Computed values

formula & space group & case & functional & remark & result & measured \\
\hline
PbHfO$_3$ & No. 46 & neutral vacancy on the O sublattice (2-fold site), 30 atoms/cell & mBEEF & - & calculated largest energy gap near the Fermi level 2.138 eV; calculated energy gap between occupied and unoccupied states 0.000 eV & undoped PbHfO3 (perovskite, Pbam): band gap = 3.4 eV (optical measurement) \\
Na5Cl4Br & C2/m & (010) surface, 4.0 Å film & DFT-HSE06 & - & average distance from each atom to its closest neighbor 2.645 Å; extent of the slab's atomic coordinates along the surface normal 2.719 Å; smallest interatomic separation 2.625 Å & - \\
Sc$_4$GeTe$_4$(110) surface & No. 12 & thickness t = 15.1 Å & DFT-HSE06 & doubtful: it includes the strain energy of another functional's geometry & surface energy γ 0.99 J m-2 & - \\
SrSiO$_3$(010) surface & No. 33 & thickness t = 22.5 Å & rigid-ion Morse (force field) & - & surface energy γ 0.53 J m-2 & - \\
SnAl$_2$O$_4$ & No. 40 & neutral vacancy on the Al sublattice, 42 atoms/cell & DFT-r2SCAN & - & net magnetic moment of the simulation cell (spin only) 1 μB; maximum local spin moment 0.175 μB & - \\
CuGa$_3$As$_2$Te$_2$ & No. 115 & Bi substitutional on As, substituted fraction x = 1/8 & DFT-r2SCAN & - & calculated energy gap between occupied and unoccupied states 0.180 eV; calculated largest energy gap near the Fermi level 0.211 eV & - \\
Ta$_2$VFe$_3$ & No. 194 & - & DFT-PBEsol & - & formation energy -0.27 eV atom⁻¹ & - \\
δ-WN & P-6m2 & F substituting for N, 5.56% F & r2SCAN+SOC & - & mean density of states in a window of roughly ±0.4 eV centred on E$_F$ 0.434 states/eV per atom & - \\